First-principles data

With HSE06, we obtain for a (010) slab of MoRuNi intermetallic (P21/m) (film thickness 8.4 Å) a workfunction of 4.8 eV. With HISS, we obtain for the (010) surface of Ti2VSi3 (Amm2) (9.3 Å film) a workfunction of 4.4 eV. With HSE06+D3(BJ), we obtain for a sheet of niobium tin sulfide NbSn2S6 (P-31m) (1 layer thick) (remark: doubtful: the cells may differ in a second way, such as a distortion that only some of them made, so their differences needn't come from the stated change) a workfunction of 6.1 eV. With LDA, we obtain for a sheet of ZnIn2Se4 (remark: doubtful) a workfunction of 6.5 eV. With r2SCAN+SOC, we obtain for a (110) slab of TiNbVIr intermetallic (F-43m) (film thickness 10.9 Å) a workfunction of 4.4 eV. Calculations on a (11-20) slab of 1T-palladium diselenide (film thickness 7.5 Å) with r2SCAN+rVV10 yield a workfunction of 4.9 eV. Measurements on PdSe2 (puckered pentagonal layered, Pbca) find a work function of 4.88 eV (film, 20 layers, Kelvin probe force microscopy). With PBEsol, we obtain for a (11-20) slab of copper iron antimonide CuFeSb (R3m) (film thickness 6.1 Å) (remark: doubtful: the cells may differ in a second way, such as a distortion that only some of them made, so their differences needn't come from the stated change) a workfunction of 4.7 eV. Calculations on a (110) film of Zr2NbIn intermetallic (ca. 12 Å thick, outermost indium exchanged for aluminum) with HSE06 yield a workfunction of 4.2 eV. With LDA, we obtain for a (110) slab of ordered FeGe0.5Si0.5 (P4/mmm) (film thickness 3.9 Å) a workfunction of 4.7 eV. Calculations on a (001) film of PdIn intermetallic (ca. 10 Å thick, outermost indium exchanged for aluminum) with GAM yield a workfunction of 4.3 eV. Calculations on the (001) surface of Ta2MoGe2Si4 (C2) (13.2 Å film) with HISS+SOC yield a workfunction of 4.3 eV. With PBEsol, we obtain for a (100) slab of Nb6Mo intermetallic (C2/m) (film thickness 10.2 Å) a workfunction of 4.0 eV. With LDA, we obtain for the (100) surface of MnCoZn2 (I4/mmm) (7.3 Å film) a workfunction of 3.9 eV. Calculations on a (100) slab of magnesium lanthanum rhodium germanide MgLaRhGe2 (I-4m2) (film thickness 6.2 Å) with PBEsol yield a workfunction of 3.7 eV. With HSE06, we obtain for a (10-10) slab of hafnium zirconium nitride Hf2Zr3N4 (P-3m1) (film thickness 8.3 Å) a workfunction of 3.5 eV. With LDA, we obtain for a (010) slab of CrAs2 (chromium diarsenide) (Cmc21) (film thickness 5.7 Å) (remark: doubtful) a workfunction of 5.1 eV. Calculations on the (001) surface of Ti2Ge (I4/mmm) (14.3 Å film) with r2SCAN+SOC yield a workfunction of 3.6 eV. With PBEsol, we obtain for a (11-20) slab of C2 Hf2 N1 Zr1 (P3m1) (film thickness 4.9 Å) a workfunction of 3.5 eV. Calculations on the (110) surface of SrY4Rh5 (P4/mmm) (9.6 Å film) with PBEsol yield a workfunction of 3.4 eV. Calculations on the (100) surface of Ru2CuO6 (P42/mnm) (4.5 Å film) with r2SCAN yield a workfunction of 6.4 eV. With PBEsol, we obtain for a (001) slab of Pt2Ni8Ga intermetallic (C2/m) (film thickness 10.9 Å) a workfunction of 4.9 eV. With r2SCAN, we obtain for the (0001) surface of Co2Ni3Cu (P-3m1) (6.1 Å film) a workfunction of 4.7 eV. Calculations on a (100) slab of lanthanum cobalt germanide LaCoGe3 (I4mm) (film thickness 8.6 Å) with optPBE-vdW yield a workfunction of 4.1 eV. Calculations on a (100) slab of titanium platinum silicide Ti2PtSi2 (P4/mbm) (film thickness 12.4 Å) with r2SCAN yield a workfunction of 3.9 eV. Calculations on a (001) slab of TiAl2 intermetallic (I41/amd) (film thickness 6.0 Å) with WC yield a workfunction of 4.3 eV. With HSE06, we obtain for a (311) slab of Au (gold) (Im-3m) (film thickness 3.4 Å) a workfunction of 5.1 eV. In the lab, Au (fcc, Fm-3m) shows a work function of 5.22 eV (293 K, photoelectric). With HISS, we obtain for a (100) film of InGa3 (about 8 Å thick ({110} on the underlying tetragonal axes), with Sn for the outermost Ga) a workfunction of 4.3 eV. With PBEsol, we obtain for a (110) slab of YScRhPt intermetallic (P4mm) (film thickness 4.7 Å) a workfunction of 3.4 eV. Calculations on a (010) slab of Ni2AgSn intermetallic (Ama2) (film thickness 9.6 Å) with HSE06 yield a workfunction of 4.5 eV. With r2SCAN, we obtain for a (110) slab of TiIrPdCu intermetallic (F-43m) (film thickness 6.4 Å) a workfunction of 4.6 eV. With r2SCAN, we obtain for the (110) surface of Hf5Mn4Ru (P4/mmm) (4.4 Å film) a workfunction of 4.0 eV. Calculations on a (001) slab of yttrium rhodium aluminum germanide Y2RhAl4Ge2 (I4/mmm) (film thickness 9.8 Å) with mTASK yield a workfunction of 1.4 eV.